Simulation summary

Compound; Symmetry; Case; Functional; Remark; Mean atomic volume [A^3/atom]; observed
Al₂Ga₂SbAs₃; Pmm2, orthorhombic; -; DFT-PBEsol; -; 24.2; -
SrMn₂As₂ (strontium manganese arsenide); P3̄m1, trigonal; -; MS0; "not the ground state; doubtful: it relaxed to a cell whose proportions differ from the given one's by over 8%"; 24.2; -
KBrCl₂; R3̄m, rhombohedral; -; vdW-DF2; -; 30.1; -
Cd₄HgSSe₄; R3m, rhombohedral; -; DFT-PBEsol; -; 27.6; -
HfZr₂N (hafnium zirconium nitride); C2, monoclinic; -0.5% [100] uniaxial strain; DFT-HSE06; -; 17.9; -
Si₂CSn; Fmm2, orthorhombic; -; DFT-HSE06; -; 18.5; -
Lu₂O₂Se (lutetium oxyselenide); P3̄m1, trigonal; -; DFT-r2SCAN; -; 16.2; -
RuPtNiAl₃ intermetallic; P4mm, tetragonal; -; SevenNet-0 (machine-learned potential); -; 13.5; -
Cu₂Se (copper(I) selenide); Pn3̄m, cubic; -; DFT-HSE06; -; 24.0; Cu2Se (F-43m): volume = 16.60 Å³/atom (diffraction)
Ti2CO; I41/amd; -; DFT-HSE06; -; 9.8; -
cubic Laves phase NbCr₂; -; +0.8% [001] uniaxial strain; MS-B86bl; -; 13.6; unstrained NbCr2 (Fd-3m): volume = 14.13 Å³/atom (diffraction)
AgSr₂LaSe₄ (silver strontium lanthanum selenide); P2/m, monoclinic; -; DFT-HSE06; -; 28.9; -
ordered Mg₀.₅Zn₀.₅Se; Pmn2₁, orthorhombic; -; DFT-PBEsol; -; 22.0; -
LuRh₂PtB (lutetium rhodium platinum boride); P4/mmm, tetragonal; -; SCAN; -; 14.3; -
hcp Ni; P63/mmc; -; DFT-r2SCAN; -; 10.6; Ni (Fm-3m): volume = 10.94 Å³/atom (diffraction)
YScSbAsO₈; I4̄m2, tetragonal; -; DFT-PBEsol; -; 13.0; -